Simulation summary

Ba2SeF2 (I4/mmm) | DFT-PBEsol | isotropically averaged refractive index n(λ → ∞): 2.049 | linear birefringence (e-ray index minus o-ray index): -0.170
Sn2PtS3Se3 (P3m1), -1.2% strain applied along the [0001] axis | r2SCAN+rVV10 | cell volume per atom: 22.9 Å^3/atom
TiWSi4 (titanium tungsten silicide) (F222) | DFT-PBEsol | E_form: -0.54 eV per atom
Ag7Al (Fm-3m) | DFT-PBEsol | cell volume per atom: 16.5 Å^3/atom
body-centered tetragonal ZnO, +0.8% strain applied along the [001] axis | DFT (r2SCAN) | cell volume per atom: 12.4 Å^3/atom [observed: unstrained ZnO (P63mc): volume = 11.90 Å³/atom (298 K, diffraction)]
Ti5Si (titanium silicide) (Cmmm) | GAM | cell volume per atom: 15.7 Å^3/atom
Sc3CuO6 (scandium copper oxide) (P-1) | DFT-PBEsol (remark: doubtful) | static k value: 19.7
La2ScInN (lanthanum scandium indium nitride) (P4/mmm) | TM (remark: doubtful: the cell and its end members may not have kept one structure) | enthalpy of mixing ΔH_mix from the Pm-3m end members Sc3InN and La3InN: 84.15 meV/atom